Task: estimate the HSE06 result for Mg2STe [#156] (remark: without LO-TO splitting).
Answer: top zone-centre optical mode 346 cm-1

Q: What does PBEsol give for HfAg3NaSe4 [#215]?
A: The calculated bandgap is 1.09 eV.

Q: What does HSE06 give for AuCuInGaTe2Se2 [P1] (remark: doubtful: this method may have relaxed the cell to another structure than the given one)?
A: The calculated bandgap is 0.70 eV.

Task: estimate the PBEsol result for VNb5N3 [Cm] (remark: without LO-TO splitting).
Answer: top zone-centre optical mode 632 cm-1

Task: estimate the SCAN result for AlCoRuHf [#216].
Answer: average volume per atom 14.0 Å³/atom

Q: What does r2SCAN+rVV10 give for Mg2Hg2SSe3 [P3m1] (-3% biaxial strain in the (10-10) plane, other dimensions held)?
A: The calculated min. direct gap is 0.495 eV.

Task: estimate the r2SCAN+D3(BJ) result for GaInI6 [#5].
Answer: min. optical phonon freq. at Γ (imag. as negative) 44.18 cm-1

Task: estimate the rVV10 result for 2H-WTe2 [#194] (-1.6% strain applied along the [0001] axis).
Answer: strain energy per atom 1.117 meV atom⁻¹ and uniaxial stress (+ tensile, − compressive) -0.874 GPa

Q: What does HSE06 give for MgHgS2 [R-3m] (+1% biaxial strain in the (0001) plane, other dimensions held)?
A: The calculated bandgap is 2.59 eV.

Q: What does SG4 give for bcc Nb (under biaxial strain of +1% in the (001) plane)?
A: The average volume per atom is 17.6 Å³/atom.
In the lab, unstrained Nb (Im-3m) shows a volume of 17.98 Å³/atom (diffraction).

Task: estimate the HSE06 result for Ca3SiF2 [Cmcm] (remark: doubtful).
Answer: electron effective mass 0.48 m0

Q: What does MACE-MPA-0 (machine-learned potential) give for TlCa2IO6 [#146] (remark: without LO-TO splitting)?
A: The top zone-centre optical mode is 642 cm-1.

Task: estimate the r2SCAN result for GaBr2I [P63/mmc] (-1% biaxial strain in the (11-20) plane).
Answer: strain energy per atom 0.330 meV atom⁻¹ and average in-plane normal stress (+ tensile, − compressive) -0.123 GPa

Q: What does SevenNet-l3i5 (machine-learned potential) give for Al4Sc3Ge2 [#189]?
A: The formation energy per atom is -0.59 eV/atom.

Q: What does PBEsol give for Al5Ga2P7 [#160]?
A: The transverse wave speed c_T in a polycrystalline solid is 4.080 km s⁻¹ and the Debye characteristic temperature from elastic data is 494.8 K.

Task: estimate the r2SCAN+rVV10 result for VMnIrNi [Pmmm] (+2% uniaxial strain along [100]) (remark: doubtful).
Answer: net magnetic moment μ 0.60 Bohr magnetons per atom